First-principles data

Calculations on SrZnPF (space group P4/nmm) with PBE (remark: doubtful: it includes the strain energy of another functional's geometry) yield a formation energy of -1.89 eV per atom.
Calculations on PbSi5Ge6 (space group Cm) with SevenNet-l3i5 (machine-learned potential) yield a formation energy of 0.09 eV per atom.
With PET-OMat-S (machine-learned potential), we obtain for Y$_{2}$GaBN$_{4}$ (space group Cm) a formation energy of -0.91 eV per atom.
Calculations on Hf$_{2}$SSe$_{3}$ (space group P3m1) with optB88-vdW (remark: doubtful: it includes the strain energy of another functional's geometry) yield a formation energy of -1.52 eV per atom.
Calculations on In3P2Sb (space group P3m1) with LDA yield a formation energy of -0.12 eV per atom.
Calculations on Pb$_{2}$Ge$_{2}$Se$_{2}$TeS (space group P4/mmm) with PBEsol yield a formation energy of -0.24 eV per atom.
With RPBE, we obtain for the tin lead germanide Sn$_{2}$Pb$_{3}$Ge$_{5}$ (space group I-4m2) (remark: doubtful: it includes the strain energy of another functional's geometry) a formation energy of 0.19 eV per atom.
With PBE+U, we obtain for the silver zinc chromium fluoride Ag$_{2}$ZnCrF$_{7}$ (space group Imma) a formation energy of -2.28 eV per atom.
With r2SCAN, we obtain for Ti3Al (space group P63/mmc) a formation energy of -0.31 eV per atom. Experimentally, it has a formation enthalpy of -100.4 kJ/mol (300 K).
With PBEsol, we obtain for intermetallic TiMo (space group C2/m) a formation energy of 0.08 eV per atom.
Calculations on W$_{4}$S$_{7}$Se (space group Pm) with LDA yield a formation energy of -1.11 eV per atom.
With LDA, we obtain for a 2D slab of PbPSe$_{3}$ (remark: doubtful: it includes the strain energy of another functional's geometry) a formation energy of -0.22 eV per atom.
Calculations on the indium aluminum phosphide In$_{5}$AlP$_{6}$ (space group Pm) with PET-MAD-S 1.6+D3(BJ) (machine-learned potential) yield a formation energy of -0.41 eV per atom.
Calculations on the hafnium titanium silicide HfTi$_{3}$Si$_{4}$ (space group P2$_{1}$/m) with PW91 (remark: doubtful: it includes the strain energy of another functional's geometry) yield a formation energy of -0.74 eV per atom.
Calculations on the manganese cobalt boride MnCoB$_{2}$ (space group Pmn2$_{1}$) with MACE-MPA-0 (machine-learned potential) yield a formation energy of -0.43 eV per atom.
With PBEsol, we obtain for the gallium vanadium arsenide Ga$_{3}$V$_{3}$As$_{8}$ (space group P-6) a formation energy of 0.13 eV per atom.
Calculations on Cu2TiSnO6 (space group R3) with PBE (remark: doubtful: it includes the strain energy of another functional's geometry) yield a formation energy of -1.44 eV per atom.
With PBE, we obtain for the vanadium molybdenum nitride VMoN$_{2}$ (space group R-3m) (remark: doubtful: it includes the strain energy of another functional's geometry) a formation energy of -0.57 eV per atom.
Calculations on the rhodium tantalum oxide RhTa$_{3}$O$_{8}$ (space group P2/m) with vdW-DF2 yield a formation energy of -2.68 eV per atom.
With PET-OMat-S (machine-learned potential), we obtain for the tantalum tungsten boride TaWB$_{4}$ (space group P-6m2) a formation energy of -0.46 eV per atom.
Calculations on intermetallic IrAl (space group R-3m) with r2SCAN (remark: doubtful: it includes the strain energy of another functional's geometry) yield a formation energy of -0.66 eV per atom. Experiment gives IrAl (Pm-3m) a formation enthalpy of -0.961 eV per atom (give or take 0.018, by direct synthesis calorimetry).
Calculations on Ga$_{4}$SbP$_{4}$As (space group R3m) with PBEsol yield a formation energy of -0.16 eV per atom.
With rSCAN, we obtain for InGaAlP3 (space group Imm2) (remark: doubtful: it includes the strain energy of another functional's geometry) a formation energy of -0.54 eV per atom.
Calculations on intermetallic AgCu$_{2}$Al (space group R3m) with LDA (remark: doubtful: it includes the strain energy of another functional's geometry) yield a formation energy of -0.09 eV per atom.
With MACE-MPA-0 (machine-learned potential), we obtain for the ruthenium cobalt platinum silicide RuCo$_{2}$PtSi$_{8}$ (space group P4/mmm) a formation energy of -0.42 eV per atom.
With rev-vdW-DF2, we obtain for BiNbTe4 (space group P-6m2) a formation energy of -0.13 eV per atom.
Calculations on rock-salt hafnium(III) nitride with PBE (remark: doubtful: it includes the strain energy of another functional's geometry) yield a formation energy of -1.69 eV per atom. Experimentally, it has a formation enthalpy of -374 kJ/mol, or -1.94 eV/atom (298 K).
With r2SCAN, we obtain for pyrophanite (MnTiO3) (space group R-3) a formation energy of -2.88 eV per atom. In experiments on MnTiO3 (R-3), the formation enthalpy is -1358 kJ/mol (trigonal, 298 K).
Calculations on SnSi2O6 (space group C222) with rev-vdW-DF2 (remark: doubtful: it includes the strain energy of another functional's geometry) yield a formation energy of -2.38 eV per atom.
With LDA, we obtain for a sheet of AsTeCl a formation energy of -0.22 eV per atom.
Calculations on the yttrium vanadium oxide YVO$_{3}$ (space group Imma) with PBE (remark: doubtful: it includes the strain energy of another functional's geometry) yield a formation energy of -2.89 eV per atom.
With rev-vdW-DF2, we obtain for ReNbS$_{2}$Se$_{2}$ (space group P-6m2) a formation energy of -0.62 eV per atom.